Computed values

RhPdZnAl (space group P4mm) (at 3 GPa) was studied in HISS, where its electronic density of states near the Fermi level (within about 0.2 eV) equals 0.193 states/eV per atom and its mean Fermi velocity ⟨vF⟩ equals 8.610 10⁵ m/s. Sb₂O₂S (space group P2₁/m, No. 11) was studied in r²SCAN+D3(BJ), where its atomic volume equals 21.3 Å^3/atom. Within PET-OMAD-S (machine-learned potential), α-SnS (space group Pnma) (at 4.5 GPa) is found to have an atomic volume of 21.3 Å^3/atom. As measured, SnS (Pnma) at ambient pressure has a volume of 24.19 Å³/atom (diffraction). Within DFT-PBEsol, V₂SiSb₃ (space group P-4m2, No. 115) is found to have a ρ(300 K) of 114.3 μΩ-cm. Ti₂Co₃NiAl₆ (space group I4mm, No. 107) (at 6 gigapascals) was studied in DFT-r2SCAN, where its lattice parameter a equals 3.933 Å, its length of lattice vector c equals 19.34 Å, its ρ equals 5.477 g cm⁻³, its average nearest-neighbor distance equals 2.483 Å, its shortest center-to-vertex distance in the Co coordination polyhedron equals 2.419 Å and its maximum distance from Co to its first-shell neighbors equals 2.440 Å. YTaN₂O (space group Pmc2₁, No. 26) was studied in DFT-HSE06, where its calculated energy band gap equals 2.48 eV. Measurements on YTaN2O (alloy, Pnma) find a band gap of 2.1 eV (diffuse reflectance). CuInSn (space group P2/m, No. 10) (in the AgInSn lattice) was studied in optB86b-vdW, where its electronic density of states near the Fermi level (within about 0.2 eV) equals 0.370 states/eV per atom. Within DFT-PBEsol, ordered Hf₀.₅Ti₀.₅Ag (space group P4mm, No. 99) is found to have an atomic volume of 17.6 Å^3/atom. Within DFT-PBEsol, NaIrS₂ (space group R-3m, No. 166) is found to have a frequency of the lowest Γ-point optical mode (negative values denote imaginary frequencies) of 118.7 cm⁻¹, an average lattice thermal conductivity at 300 K of 10.99 W m-1 K-1, a lattice thermal conductivity κ⊥ (normal to c) at 300 K of 15.60 W m-1 K-1 and a mean phonon thermal conductivity κph at 300 K, excluding phonon-isotope scattering of 11.06 W m-1 K-1. Ga₆N₂P₃As (space group P3m1, No. 156) ((0001) plane strained biaxially by +1%) was studied in DFT (LDA), where its calculated energy band gap equals 0.00 eV. Within DFT-r2SCAN, InGaAl2N4 (space group C2/m) (at 5 GPa) is found to have a lattice parameter a of 9.951 Å, a b of 2.979 Å, a length of lattice vector c of 5.196 Å, a ρ of 6.447 g cm⁻³, an average nearest-neighbor distance of 2.043 Å and a shortest center-to-vertex distance in the Ga coordination polyhedron of 2.135 Å. ordered InP₀.₂₅As₀.₂₅Sb₀.₅ (space group Pmm2, No. 25) ((001) plane strained biaxially by -0.5%) was studied in optPBE-vdW, where its strain energy equals 0.311 meV atom⁻¹ and its average in-plane stress (tensile positive) equals -0.303 GPa. Within SevenNet-l3i5 (machine-learned potential), Ta₂VGe₆ (space group C222, No. 21) is found to have a B0 of 125 GPa. Within DFT-r2SCAN, RhPtAl₂ (space group Cmmm, No. 65) is found to have an electronic density of states near the Fermi level (within about 0.2 eV) of 0.322 states/eV per atom, a mean Fermi velocity ⟨vF⟩ of 7.217 10⁵ m/s, an orientationally averaged unscreened plasma frequency of 6.442 eV, a direction-averaged ρλ of 11.06 10⁻¹⁶ Ω m² and a relative total energy (I4/mmm phase taken as zero) of 13.67 meV atom⁻¹. Within DFT (LDA), Mg5S3Se2 (space group Cm) (-1.2% biaxial strain in the (001) plane) is found to have a strain energy of 1.343 meV atom⁻¹ and an average in-plane stress (tensile positive) of -0.765 GPa. CdAsP (space group I2₁2₁2₁, No. 24) was studied in DFT-PBEsol, where its calculated direct band gap equals 1.092 eV.